DFT results

formula	symmetry	system	functional	remark	result	expt.
GeTe2Se2S6O18F6	P-1	-	HSE06+D3	-	magnetization M 0.00 μB/atom	-
Zr7Al2MgN11	Cm	wavelength: 555, thickness: 200	GGA-PBEsol	-	minimum principal-axis plasma energy ħω_p,min 0.14 eV; ω_p,mid/ω_p,max (principal values) 0.96; reflectivity R(λ = 555 nm) 25 %; plasmonic figure of merit −ε′/ε″ at 555 nm 0.00; L* colour parameter 55; a* -11	-
MoNb2Se	P4mm	-	r²SCAN	-	volume 18.6 Å3/atom	-
Hf2CPo	P63/mmc	-	GGA-PBEsol	-	crystallographic density D_x 13.37 g/cm^3; energy relative to competing phases 57 meV per atom; density of states at the Fermi level 0.26 per eV per atom	-
Sr2C12HF	P-6m2	-	r²SCAN	-	crystallographic density D_x 3.29 g/cm^3	-
Mo2Lu5O12	C2	-	r²SCAN+U	-	maximum local magnetic moment 0.64 μB; J_s 0.05 T; energy by which FM order is favored over the best competing order 92 meV per magnetic atom	-
CrN2H2	P6_3/mmc	-	r²SCAN+rVV10	-	crystallographic density D_x 3.83 g/cm^3; energy relative to competing phases 139 meV per atom; cohesive energy 4.03 eV atom⁻¹	-
Au2S	Pn-3m	-	r²SCAN	-	K_0 78 GPa	bulk modulus = 16.4 GPa (cubic cuprite-type, powder, 300 K, diamond-anvil cell synchrotron XRD)
BeZr2BC2	R-3m	-	r²SCAN	-	magnetization M 0.00 μB/atom	-
BaIn4Te7	P4/mbm	-	an independent-particle absorption spectrum (r²SCAN+rVV10, shifted to HSE06's gap)	by direct transitions alone, 0.69 eV above the indirect gap	photon energy at which the absorption coefficient reaches 1 μm⁻¹ 1.18 eV	-
In2ZnGeN4	I-4	-	r²SCAN+rVV10	-	K_0 164 GPa	-
MoRe2N2	R-3m	-	vdW-DF-cx	-	volume 10.7 Å3/atom	-
WTi3N4	Pm-3m	-	r²SCAN, with independent particles	-	film extinction coefficient at 365 nm 1.26; n (film, λ = 365 nm) 1.57	-
BaPtBi	P-6m2	-	r²SCAN+rVV10	-	formation energy per atom -0.86 eV atom⁻¹	-
Bi3SbAs2	Cm	-	r²SCAN	-	magnetization M 0.00 μB/atom	-
MoRbBr4	P2_1/c	-	r²SCAN	-	maximum local magnetic moment 2.14 μB; J_s 0.00 T; energy by which FM order is favored over the best competing order -5 meV per magnetic atom	-